Calculated properties

## CsAgCd2F6 (Pmc21)
r2SCAN+rVV10 results
cell volume per atom: 16.1 Å³ per atom

## Na2C2 (I41/acd)
r²SCAN results
cell volume per atom: 17.7 Å³ per atom
measured: volume 17.13 Å³/atom (diffraction)

## AuTeBr7 (P1)
rev-vdW-DF2 results
cell volume per atom: 32.9 Å³ per atom

## Fe3(HPO4)2(OH)5·2H2O (P1)
r2SCAN+U+rVV10 results
cell volume per atom: 8.6 Å³ per atom

## Lu2Th3C (R-3m)
r²SCAN results
cell volume per atom: 26.1 Å³ per atom

## ZrTi2N3I3 (Pmm2)
PBE results
cell volume per atom: 24.9 Å³ per atom

## NaBeSb (P63/mmc)
HSE06 results
cell volume per atom: 23.1 Å³ per atom
measured: volume 23.10 Å³/atom (diffraction)

## Hg3SeS2 (C2)
r2SCAN+rVV10 results
cell volume per atom: 24.6 Å³ per atom

## Sc2Pd (P-62m)
PBE results
cell volume per atom: 20.9 Å³ per atom

## MgHfFe4 (F-43m)
r²SCAN results
cell volume per atom: 14.2 Å³ per atom

## LaFeZn4 (P63/mmc)
r²SCAN results
cell volume per atom: 17.5 Å³ per atom

## SrPt2Al (Cmcm)
PBE results
cell volume per atom: 21.6 Å³ per atom

## V2MnBC2 (Cmcm), spin polarization neglected
PBE results
cell volume per atom: 8.7 Å³ per atom

## FeNiAl2 (Fm-3m)
PBE results
cell volume per atom: 11.9 Å³ per atom

## (PH4)(PHF2)2(PO2F2) (C2)
r2SCAN+rVV10 results
cell volume per atom: 12.4 Å³ per atom

## PtGeS (Pca21)
r²SCAN results
cell volume per atom: 17.1 Å³ per atom

## CsF2 (Pa-3)
r²SCAN results
cell volume per atom: 27.1 Å³ per atom

## AlB2-type VB2 (P6/mmm)
PBE results
cell volume per atom: 7.8 Å³ per atom
measured: volume 7.93 Å³/atom (295 K, diffraction)

## Lu2CoGaO6 (P31m)
r2SCAN+U results
cell volume per atom: 11.8 Å³ per atom

## Ba2TiSnN4 (P4/nmm)
r²SCAN results
cell volume per atom: 16.9 Å³ per atom

## RbBBrF3 (Pmn21)
r2SCAN+rVV10 results
cell volume per atom: 21.3 Å³ per atom

## Na2GaAlTe4 (I-42m)
HSEsol results
cell volume per atom: 28.0 Å³ per atom

## C2NS2Cl3 (P21)
r2SCAN+D4 results
cell volume per atom: 21.5 Å³ per atom
measured: C2NS2Cl3 (P212121): volume 20.87 Å³/atom (193 K, diffraction)

## ScHfSi (Pnma)
PBE results
cell volume per atom: 20.0 Å³ per atom